{"compound": "HfZrN2", "space_group": "P-6m2", "method": "DFT-PBEsol", "a [Å]": 3.143, "unit-cell edge length c [Å]": 5.414}
{"compound": "β-gallia", "method": "PBEsol+D3", "theoretical minimum direct band gap [eV]": 2.249, "observed": "smallest direct gap 4.9 eV (β, ARPES)"}
{"compound": "InTe", "space_group": "P63/mmc", "system": "neutral In vacancy, 32-atom cell", "method": "DFT (LDA)", "remark": "doubtful", "net μ_spin per cell [μ_B]": 0.477, "largest single-site spin moment (m_max) [μ_B]": 0.051}
{"compound": "Zr3SrBa2O9", "space_group": "P-3m1", "method": "AM05", "remark": "doubtful: it includes the strain energy of another functional's geometry", "ΔE_mix vs. Pm-3m BaZrO3 and Pm-3m SrZrO3 [meV/atom]": 1.333}
{"compound": "ordered Sc0.5Al0.5N", "space_group": "P4/mmm", "system": "(110) slab, 4.3 Å thick film", "method": "DFT-PBEsol", "ionisation energy [eV]": 3.55}
{"compound": "C15 Cu2Mg", "system": "neutral magnesium monovacancy, supercell size: 24 atoms", "method": "PBE+D3(BJ)", "DOS within ~0.4 eV of E_F [states/eV per atom]": 0.360}
{"compound": "KNaLa2Sn4O12", "space_group": "Pmm2", "method": "PW91", "average electron effective mass [m_0]": 0.18}
{"compound": "ordered W0.5Mo0.5B2", "space_group": "R3m", "system": "neutral molybdenum monovacancy, 24-atom supercell, elemental reference states", "method": "SevenNet-0 (machine-learned potential)", "formation energy [eV]": 3.24}
{"compound": "Ti2Si3Ge", "space_group": "C2", "system": "(100) surface, 8.5 Å film", "method": "DFT-PBE", "average nearest-neighbour interatomic distance [Å]": 2.556, "height difference between the highest and lowest nuclei in the film [Å]": 6.575, "shortest interatomic distance [Å]": 2.507}
{"compound": "CdHgS2", "space_group": "P3m1", "system": "(11-20) surface, 8.4 Å film", "method": "DFT (r2SCAN)", "electron affinity χ [eV]": 4.55}
{"compound": "magnesium metasilicate (MgSiO3)", "space_group": "C2/m", "method": "DFT-PBEsol", "remark": "without LO-TO splitting", "maximum zone-center phonon frequency (no LO-TO splitting) [1/cm]": 992, "observed": "MgSiO3 (R-3): highest zone-centre phonon 802 cm⁻¹ (powder, 293 K, Raman spectroscopy)"}
{"compound": "ordered HfGe0.5Si1.5", "space_group": "C2", "method": "DFT-PBEsol", "DOS within ~0.4 eV of E_F [states/eV per atom]": 0.309}